Computed values

Compound	Symmetry	System	experiment	Theory	Remark	Result
delafossite CuYO₂	R3̄m	(0001) in-plane biaxial strain of +1%	-	PET-OMAD-S+D3(BJ) (machine-learned potential)	-	strain-induced change in total energy 1.869 meV atom⁻¹; average in-plane stress (tensile positive) 1.991 GPa
Zr₂Mn₂CSi₂	I4/mmm	-	-	r2SCAN	doubtful	arithmetic mean of the Voigt and Reuss shear moduli 94.84 GPa; Hill-averaged Young's modulus 230.2 GPa; C11 276.4 GPa; C12 85.93 GPa; C13 39.57 GPa; C33 323.9 GPa
FeSeO	P21/c	-1.2% biaxial strain in the (100) plane	-	HSE06	-	theoretical direct band gap 3.015 eV; strain-induced change in total energy 4.115 meV atom⁻¹; average in-plane stress (tensile positive) -4.491 GPa
calcium rhodium palladium germanide (CaRhPdGe₂)	I4̄m2	-	-	r2SCAN	-	DOS near E_F (about ±0.2 eV) 0.530 states/eV per atom; arithmetic mean of the Voigt and Reuss shear moduli 42.66 GPa; Hill-averaged Young's modulus 112.7 GPa; C11 153.4 GPa; C12 63.93 GPa; C13 87.46 GPa
titanium tantalum nitride (Ti₂Ta₂N₃)	I4/mmm	fixed Ti₂W₂N₃ cell	-	PBEsol	-	theoretical band gap 0.00 eV
iron aluminum germanide (Fe₄Al₃Ge)	P4/mmm	-	-	AM05	-	DOS near E_F (about ±0.2 eV) 1.050 states/eV per atom; DOS spin polarization near E_F -34.54 %; largest local spin magnetic moment μ_spin 0.634 Bohr magnetons
tungsten chromium nitride (W₂Cr₃N₅)	P6̄m2	-	-	PET-OMat-S (machine-learned potential)	-	bulk modulus B 189 GPa
AgC₄N₃	Ima2	(010) in-plane biaxial strain of +1.6%	AgC4N3 (Ima2): a = 8.008, b = 10.072, c = 6.228 Å (single crystal, 250 K, single-crystal X-ray diffraction, on the paper's own axes)	r2SCAN+D3(BJ)	-	unit-cell edge length a 7.967 Å; cell parameter along the b axis 9.214 Å; c-axis lattice parameter 6.488 Å; mass density 2.761 g/cc; mean nearest-neighbor separation 1.316 Å; shortest Ag–neighbor distance in the first coordination shell 2.135 Å
Cd₃Mg₂SeTe₄	Cm	-	-	PBEsol	-	E_form -0.59 eV/atom
Sr3Ru2O7	I4/mmm	-2% biaxial strain in the (110) plane	unstrained Sr3Ru2O7 (I4/mmm): volume = 12.96 Å³/atom (diffraction)	MACE-MPA-0 (machine-learned potential)	-	atomic volume 13.2 Å³ per atom
Sn₂Si₄GeC	Pm	pressurized to 6 GPa	-	AM05	-	DOS near E_F (about ±0.2 eV) 0.122 states/eV per atom
H-type La₂Si₂O₇	-	-1.6% uniaxial strain parallel to [010]	-	MACE-MPA-0 (machine-learned potential)	-	strain-induced change in total energy 1.625 meV atom⁻¹; applied uniaxial stress (σ > 0 for tension) -2.417 GPa
SnPb₇S₆Se₂	C2/m	biaxially strained by -1.5% in the (100) plane, cell otherwise fixed	-	HSE06	-	mean nearest-neighbor separation 2.940 Å; shortest Se–neighbor distance in the first coordination shell 3.013 Å; distance from Se to its farthest first-shell neighbor 3.038 Å
titanium nickel carbide (TiNiC₂)	P4/nmm	-	-	r2SCAN	-	mass density 5.824 g/cc; mean nearest-neighbor separation 1.697 Å; unit-cell edge length a 3.243 Å; c-axis lattice parameter 7.083 Å; average of the 5 shortest interatomic distances from the Ti site 2.238 Å
titanium platinum cobalt germanide (TiPt₂CoGe₂)	P6̄m2	-	-	BLYP	-	magnetization M 0.14 μB per atom
Ti-Fe-Pd compound Ti₂FePd₉	P4/mmm	-	-	r2SCAN	without LO-TO splitting	highest-frequency Γ mode without LO–TO splitting 240 cm^-1